Calculated properties

* F3FeNa (Cmcm): r2SCAN+rVV10 E_f -2.64 eV per atom
* Au2Y (Imma), no spin: DFT (PBE) E_f -0.79 eV per atom [experimental value: Au2Y (I4/mmm): formation enthalpy = -253.8 kJ/mol (high-temperature direct synthesis calorimetry)]
* BMoReRu (Amm2): r2SCAN meta-GGA E_f -0.23 eV per atom
* GaI3Y3 (P-31m): DFT (PBE) E_f -1.01 eV per atom
* Nb2Os2ReTa (P4/mmm), no spin: r2SCAN meta-GGA E_f -0.29 eV per atom
* UO3 (P2/m): r2SCAN meta-GGA E_f -3.22 eV per atom [experimental value: UO3 (γ): formation enthalpy = -1223.8 kJ/mol (298.15 K)]
* Cs2P3 (Fmmm): DFT (PBE) E_f -0.51 eV per atom
* Al6BaCo2Ga3 (P6/mmm): r2SCAN meta-GGA E_f -0.38 eV per atom
* F5MgNi (P-1): r2SCAN+U E_f -2.65 eV per atom
* BaF6Zn2 (P63/mcm): r2SCAN meta-GGA E_f -3.12 eV per atom
* CdVF4 (I41md): r2SCAN meta-GGA E_f -2.73 eV per atom
* Ni5PtTi2 (Cmcm): r2SCAN meta-GGA E_f -0.56 eV per atom
* CaMn2S6Sn (C2/m): r2SCAN meta-GGA E_f -1.04 eV per atom
* Ba3ClH4 (R3): r2SCAN+rVV10 E_f -1.07 eV per atom
* NaNbS3 (R-3): r2SCAN+rVV10 E_f -1.17 eV per atom
* CoZnGe (P4/nmm): r2SCAN meta-GGA E_f -0.05 eV per atom